Calculations on Mg2Ge3O8 (C2/m, no. 12) with HSE06 with spin-orbit coupling where it matters, over all directions yield a m_e* of 0.35 m_e. With r²SCAN+rVV10, we obtain for the (110) surface of Li8As2Se (Immm) a VBM depth below vacuum of 3.33 eV. Calculations on rubidium tetraperoxotantalate (Rb3Ta(O2)4) (I-42m, no. 121) with r²SCAN+rVV10 yield a mass per unit volume of 4.82 g cm⁻³, an energy relative to competing phases of 95 meV/atom and an E_coh of 4.42 eV per atom. Calculations on C_i in ScHf4N5 (R-3m, no. 166) with r²SCAN yield a change in total magnetization of the cell upon insertion of one C atom of 0.00 μ_B. Calculations on Sn_As in ordered Cd0.5Zn0.5SiAs2 (I-4, no. 82) with r²SCAN, against HSE06's band edges yield a defect donor level below the conduction band edge of 1.40 eV, a defect acceptor level above the valence band edge of 0.78 eV and a depth of the defect's deepest level from the nearer band edge of 0.78 eV. With r²SCAN, we obtain for the (100) surface of Pd6Si (Cmcm) an E_surf of 1.54 J/m^2. Calculations on Tl2Hg3Se4 (C2/c) with HSE06 yield a computed minimum direct energy gap of 1.91 eV. As measured, it has an optical gap of 1.57 eV (at an unstated temperature). Calculations on Mn2Pd5Au5 (C2/m, no. 12) with r²SCAN yield a mass per unit volume of 14.10 g cm⁻³, an energy relative to competing phases of 9 meV/atom, an E_coh of 3.95 eV per atom and an electronic density of states at the Fermi level N(E_F) of 0.29 per eV per atom. With r²SCAN, we obtain for shandite Rh3Tl2S2 a magnetic moment per atom of 0.00 μB/atom. With r²SCAN, we obtain for SrCaLaNbO6 (Pc) a shear modulus G of 66 GPa and a Young modulus of 170 GPa. With r²SCAN, we obtain for RbGe3As3 (Pnma) a V/N of 27.7 Å³/atom. With r²SCAN, we obtain for Fe9Ir3B4 (Pm, no. 6) a shear modulus G of 94 GPa and a Young modulus of 248 GPa. Calculations on a PtAgBi2(02-21) slab (P-3m1, no. 164) with r²SCAN+rVV10 yield an E_surf of 0.85 J/m^2. With r²SCAN, we obtain for a L12 trinickel aluminide(221) slab a work function Φ of 4.54 eV. With r²SCAN, we obtain for Ba3Ca2Si2N6 (C2/c, no. 15) a mass per unit volume of 4.69 g cm⁻³, an energy relative to competing phases of -35 meV/atom and an E_coh of 4.95 eV per atom. Calculations on ordered Mg0.125Zn0.875O (P3m1, no. 156) with QSGW with the vertex yield a QP energy gap at the vertex-corrected QSGW level of 4.62 eV. Calculations on BaAg3Zn2 (Cmcm, no. 63) with r²SCAN+rVV10 yield a shear modulus G of 21 GPa and a Young modulus of 56 GPa. With r²SCAN, we obtain for a ZnBe3Se4(100) slab (P-43m, no. 215) an E_surf of 0.78 J/m^2. With r²SCAN, we obtain for Ca2Ga2GeO7 (Cmm2) a V/N of 13.6 Å³/atom. Calculations on FeCo4Al (P3m1) with r²SCAN yield a bulk elastic modulus of 187 GPa. With r²SCAN, we obtain for Ta6Mo5Ni (Immm, no. 71) a heat of formation of -0.18 eV per atom. With r²SCAN, we obtain for an YHfAs2(10-14) slab (R-3m, no. 166) an E_surf of 0.75 J/m^2. Calculations on BaGeSi3O9 (P-6c2, no. 188) with r²SCAN+rVV10 yield an energy separation to the next conduction band at the CBM of 1.28 eV, a minimum VB1–VB2 splitting over states near the VBM of 0.12 eV, a smallest principal effective mass of holes of 1.39 m_e, a hole effective mass in the heaviest direction of 6.04 m_e, a depth of the highest opposite-spin valence state below the valence band maximum of 0.00 eV and an energy separation between the highest and second-highest valence bands at the VBM k-point of 0.23 eV. With HSE06, we obtain for lanthanum hafnate (La2Hf2O7) (P21, no. 4) a magnetic moment per atom of 0.00 μB/atom.